Compound & Symmetry & Case & experimental value & Functional & Remark & Result \\
\hline
Cd3ZnSe4 & P-43m & - & - & HSE06@PBE & - & theoretical widest gap in the density of states around E$_F$ 1.561 eV; theoretical occupied-unoccupied gap 1.561 eV \\
Ga$_3$PO$_7$ & R3m, rhombohedral & neutral oxygen vacancy (VO) (1-fold site), 33 atoms/cell & - & PBE0@PBE & - & theoretical widest gap in the density of states around E$_F$ 4.521 eV; theoretical occupied-unoccupied gap 4.521 eV \\
GeSi11 & P3m1 & neutral Ge interstitial, 36-atom cell & - & HSE & - & theoretical widest gap in the density of states around E$_F$ 0.337 eV; theoretical occupied-unoccupied gap 0.337 eV \\
B$_2$PN & P$\bar{4}$m2, tetragonal & substitutional oxygen impurity at the nitrogen site (ON), sublattice concentration 1/8 & - & GGA-PBE & doubtful & theoretical widest gap in the density of states around E$_F$ 0.203 eV \\
SrAg4CdO4 & C2 & - & - & HSE06+D3(BJ) & - & theoretical widest gap in the density of states around E$_F$ 1.641 eV; theoretical occupied-unoccupied gap 1.641 eV \\
Sc2InN3 & P-3m1 & Ge substituting for In, under +3% of biaxial strain in the (0001) plane ({111} on the underlying cubic axes), 1 in 4 & - & LDA & - & theoretical widest gap in the density of states around E$_F$ 0.617 eV; theoretical occupied-unoccupied gap 0.000 eV \\
LaH$_2$F & P6/mmm, hexagonal & - & - & PBE0@PBE & - & theoretical widest gap in the density of states around E$_F$ 3.932 eV; theoretical occupied-unoccupied gap 3.932 eV \\
γ-Si$_3$N$_4$ & Fd$\bar{3}$m, cubic & substitutional gallium impurity at the silicon site (GaSi) (4-fold site), sublattice concentration 1/12 & undoped Si3N4 (cubic spinel, Fd-3m): band gap = 4.8 eV (powder, soft X-ray absorption and emission spectroscopy) & LDA & - & theoretical widest gap in the density of states around E$_F$ 3.262 eV; theoretical occupied-unoccupied gap 0.000 eV \\
beta-InSe & - & - & band gap = 1.34 eV (as the energy of the lowest free exciton, at 17 K, by optical absorption, on a single crystal) & PBE0 & - & theoretical widest gap in the density of states around E$_F$ 1.734 eV; theoretical occupied-unoccupied gap 1.734 eV \\
Ba$_2$HfZrO$_6$ & P4/mmm, tetragonal & neutral fluorine at an interstitial site ($\mathrm{F_{i}}$), 30 atoms/cell & - & HSE & - & theoretical widest gap in the density of states around E$_F$ 2.808 eV; theoretical occupied-unoccupied gap 1.666 eV; total magnetic moment per cell 1 μB; largest on-site spin moment 0.709 μB \\
enargite-type Cu$_3$PS$_4$ & - & - & - & GGA-PBEsol & - & theoretical widest gap in the density of states around E$_F$ 1.048 eV; theoretical occupied-unoccupied gap 1.048 eV \\
Cd$_6$S$_3$Se$_2$Te & P3m1, trigonal & - & - & HSE & - & theoretical widest gap in the density of states around E$_F$ 0.661 eV; theoretical occupied-unoccupied gap 0.661 eV \\
Si$_2$N$_2$O & Cmc2$_1$, orthorhombic & - & - & mBJ & - & theoretical widest gap in the density of states around E$_F$ 6.893 eV; theoretical occupied-unoccupied gap 6.893 eV \\
GeSi$_2$ & C2/m, monoclinic & neutral germanium vacancy (VGe), 36 atoms/cell & - & r²SCAN & - & theoretical widest gap in the density of states around E$_F$ 0.209 eV; theoretical occupied-unoccupied gap 0.000 eV \\
MgZn$_2$O$_3$ & P2$_1$, monoclinic & neutral zinc vacancy (VZn) (site 1 of 2), 24 atoms/cell & MgZn2O3 (alloy, P63mc): band gap = 3.99 eV (film, optical transmission) & B3LYP & - & theoretical widest gap in the density of states around E$_F$ 1.937 eV; theoretical occupied-unoccupied gap 0.000 eV; total magnetic moment per cell 2 μB; largest on-site spin moment 0.455 μB \\
Zn4SSeTe2 & Cm & neutral Zn-on-S antisite, 32-atom cell & - & GGA-PBE & - & theoretical widest gap in the density of states around E$_F$ 0.689 eV \\
AsPN$_2$F$_4$ & Cm, monoclinic & substitutional silicon impurity at the nitrogen site (SiN) (site 1 of 2), sublattice concentration 1/6 & - & PBEsol+D3(BJ) & - & theoretical widest gap in the density of states around E$_F$ 1.385 eV; theoretical occupied-unoccupied gap 0.704 eV \\
Ga$_2$InN$_3$ & P$\bar{3}$m1, trigonal & neutral oxygen at an interstitial site ($\mathrm{O_{i}}$), 24 atoms/cell & - & GGA-PBEsol & - & theoretical widest gap in the density of states around E$_F$ 0.659 eV; theoretical occupied-unoccupied gap 0.659 eV \\
LaLuO$_3$ & P3m1, trigonal & substitutional hafnium impurity at the lutetium site (HfLu), sublattice concentration 1/6 & undoped LaLuO3 (perovskite, Pnma): optical gap = 5.6 eV & PBE0@PBE & - & theoretical widest gap in the density of states around E$_F$ 3.875 eV; theoretical occupied-unoccupied gap 1.912 eV; total magnetic moment per cell 1 μB; largest on-site spin moment 0.128 μB \\
Ge$_2$CO$_2$ & I$\bar{4}$m2, tetragonal & ε$_{biaxial}$ = -0.5%, strain plane (001) in the ordered-cell basis & - & PBE0@PBE & - & theoretical widest gap in the density of states around E$_F$ 3.483 eV; theoretical occupied-unoccupied gap 3.483 eV \\
calcite-type FeBO$_3$ & - & - & ordered moment = 4.7 μB (for Fe, 77 K) & HSE & - & theoretical widest gap in the density of states around E$_F$ 3.470 eV; theoretical occupied-unoccupied gap 3.470 eV; largest on-site spin moment 4.256 μB \\
Mg3NH3 & Pm-3m & Cd substituting for Mg, 1 in 12 & - & GGA-PBEsol & - & theoretical widest gap in the density of states around E$_F$ 2.312 eV; theoretical occupied-unoccupied gap 2.312 eV \\
GaAlO$_3$ & R32, rhombohedral & neutral gallium vacancy (VGa), 40 atoms/cell & GaAlO3 (alloy, R-3c): band gap = 6.45 eV (film, XPS energy-loss onset) & HSE & - & theoretical widest gap in the density of states around E$_F$ 3.642 eV; theoretical occupied-unoccupied gap 0.935 eV; total magnetic moment per cell 3 μB; largest on-site spin moment 0.591 μB \\
BaSr$_2$Ti$_3$O$_9$ & P$\bar{3}$m1, trigonal & neutral oxygen vacancy (VO) (site 2 of 2), 30 atoms/cell & - & HSE & doubtful & theoretical widest gap in the density of states around E$_F$ 2.389 eV \\
In$_2$Ga$_4$Se$_3$S$_3$ & Cm, monoclinic & substitutional silicon impurity at the gallium site (SiGa) (next to 1 In, 2 S and 1 Se), 8.33% Si doping & - & r2SCAN+D3(BJ) & - & theoretical widest gap in the density of states around E$_F$ 1.173 eV; theoretical occupied-unoccupied gap 0.000 eV \\
CdCl2 & R-3m & neutral Cl vacancy, 48-atom cell & undoped CdCl2 (R-3m): band gap = 6.4 eV (single crystal, near-normal-incidence reflectance) & HSE & - & theoretical widest gap in the density of states around E$_F$ 2.917 eV; theoretical occupied-unoccupied gap 1.035 eV; total magnetic moment per cell 1 μB; largest on-site spin moment 0.071 μB \\
Cu$_4$SnP$_{10}$ & R3m, rhombohedral & substitutional germanium impurity at the phosphorus site (GeP) (site 4 of 4), 5% Ge doping & - & r2SCAN+rVV10 & - & theoretical widest gap in the density of states around E$_F$ 0.437 eV; theoretical occupied-unoccupied gap 0.000 eV \\
layered LiCoO2 & R-3m & neutral O vacancy, 28-atom cell & - & GGA-PBEsol & - & theoretical widest gap in the density of states around E$_F$ 0.806 eV; theoretical occupied-unoccupied gap 0.806 eV \\
2H-MoS2 & P63/mmc & Bi substituting for S, 1 in 16 & - & r²SCAN & - & theoretical widest gap in the density of states around E$_F$ 0.568 eV; theoretical occupied-unoccupied gap 0.000 eV \\
orthorhombic LiMgN & - & neutral magnesium-on-lithium antisite defect (MgLi), 24 atoms/cell & undoped LiMgN (alloy, Fm-3m): band gap = 3.2 eV (photoacoustic spectroscopy) & GGA-PBEsol & - & theoretical widest gap in the density of states around E$_F$ 2.190 eV; theoretical occupied-unoccupied gap 0.000 eV \\
ordered AlP$_{0.4}$As$_{0.6}$ & R3m, rhombohedral & - & - & PBE0 & - & theoretical widest gap in the density of states around E$_F$ 2.970 eV; theoretical occupied-unoccupied gap 2.970 eV \\
WSSe & - & neutral selenium-on-sulfur antisite defect (SeS) in a sheet, 36 atoms/cell & - & GFN1-xTB (tight binding) & - & theoretical widest gap in the density of states around E$_F$ 2.115 eV; theoretical occupied-unoccupied gap 2.115 eV \\